{"formula": "SnSi3Ge4", "sg": "P-43m", "xc": "PW91", "volume [Å³ per atom]": 24}
{"formula": "Y2Zn17", "sg": "R-3m", "xc": "AM05", "volume [Å³ per atom]": 15, "observed": "volume = 16.07 Å³/atom (diffraction)"}
{"formula": "Zn2SrSb2", "sg": "P-3m1", "xc": "MACE-MPA-0 (machine-learned potential)", "volume [Å³ per atom]": 28, "observed": "volume = 27.06 Å³/atom (diffraction)"}
{"formula": "antiperovskite Rb3AuO", "sg": "Pm-3m", "xc": "PBEsol", "volume [Å³ per atom]": 33, "observed": "volume = 33.29 Å³/atom (diffraction)"}
{"formula": "AlGaInAs3", "sg": "Imm2", "xc": "MACE-MPA-0 (machine-learned potential)", "volume [Å³ per atom]": 25}
{"formula": "Ti2OS2", "sg": "P-6m2", "xc": "PBEsol", "volume [Å³ per atom]": 15}
{"formula": "In2GaAlN4", "sg": "Cm", "xc": "MACE-MPA-0 (machine-learned potential)", "volume [Å³ per atom]": 13}
{"formula": "Pd", "xc": "WC", "volume [Å³ per atom]": 15, "observed": "volume = 14.71 Å³/atom (diffraction)"}